Compound  Space group  System  Theory  V/N [Å³ per atom]  experiment
IrBaGeO₆  P312  -1% (0001) biaxial strain  MACE-MPA-0 (machine-learned potential)  15.1  -
Cd₂STe  R3m  R3m configuration, 25% heteroatomic pairs  r²SCAN  30.1  -
La3Ni2S6  I4/mmm  -1.2% biaxial strain in the (001) plane  PET-OMat-S (machine-learned potential)  21.4  -
NiRhF6  P-31c  -  GGA-PBEsol  11.3  -
C2H2N2S2  Pbca  -  rVV10  14.0  volume 14.53 Å³/atom (296 K, diffraction)
alpha-V₂O₅  -  -  HSE06+D3  13.0  volume 12.80 Å³/atom (292 K, diffraction)
Cu₂PuSi₂  I4/mmm  -  LDA  14.9  -
C₈H₁₀N₂O₃  Cc  -  r2SCAN+D3(BJ)  9.2  volume 10.17 Å³/atom (223 K, diffraction)